Benchmark for delta′-Ti2N

Lattice constant a. Calculations give 4.077 Å with LDA, 4.129 Å with r²SCAN, 4.148 Å with PBE and 4.107 Å with PBEsol. Measurements give 4.149 Å (δ).

Volume. Calculations give 12.33 Å³/atom with PET-OMAD-S (machine-learned potential), 12.05 Å³/atom with LDA, 12.48 Å³/atom with CHGNet 0.3.0 (machine-learned potential), 12.32 Å³/atom with AM05, 12.37 Å³/atom with HSE06, 12.87 Å³/atom with MACE-MPA-0 (machine-learned potential), 12.56 Å³/atom with TM, 12.74 Å³/atom with BEEF-vdW, 12.58 Å³/atom with r²SCAN, 12.78 Å³/atom with PET-OMat-S (machine-learned potential), 12.56 Å³/atom with PET-MAD-S 1.6 (machine-learned potential), 12.73 Å³/atom with PBE, 12.33 Å³/atom with PBEsol and 12.46 Å³/atom with OFR2. In the lab it is 12.58 Å³/atom (diffraction).

Lattice constant c. Calculations give 8.853 Å with r²SCAN, 8.873 Å with PBE, 8.706 Å with LDA and 8.775 Å with PBEsol. In the lab it is 8.591 Å (delta', ThSi2 type, 298 K, composition about 38 at.% N), 8.805 Å (α, tetragonal) and 8.787 Å (δ').